Computed values

compound & method & remark & result & measured \\
\hline
dolerophanite (copper oxysulfate) & B3LYP & in its own antiferromagnetic order & net magnetization 0.0 μ_B/atom & CuS0.5O2.5 (alloy, C2/m): saturation moment per atom 0.0575 μB (along b, 1.5 K, neutron diffraction) \\
tetragonal AuCsI$_{3}$ perovskite & BEEF-vdW & - & V/N 47 Å³/atom & volume 41.49 Å³/atom (297 K, diffraction) \\